Task: estimate the hybrid DFT (HSE06) result for eta-AuSn4 (Ccce) (+3% uniaxial strain along [100]).
Answer: volume per atom 25.7 Å³ per atom
In the lab, unstrained AuSn4 (Aea2) shows a volume of 24.84 Å³/atom (diffraction).

Task: estimate the PET-OMat-S (machine-learned potential) result for YPd₂Ge₂ (I4/mmm, no. 139) (ε_[100] = -0.5%, uniaxial).
Answer: volume per atom 18.5 Å³ per atom

Q: What does PET-MAD-S 1.6 (machine-learned potential) give for KAuH₃ (I4/mmm, no. 139)?
A: The volume per atom is 13.7 Å³ per atom.

Task: estimate the DFT (LDA) result for ordered Mg₀.₄Zn₀.₆S₀.₂Se₀.₈ (Cm, no. 8).
Answer: volume per atom 22.7 Å³ per atom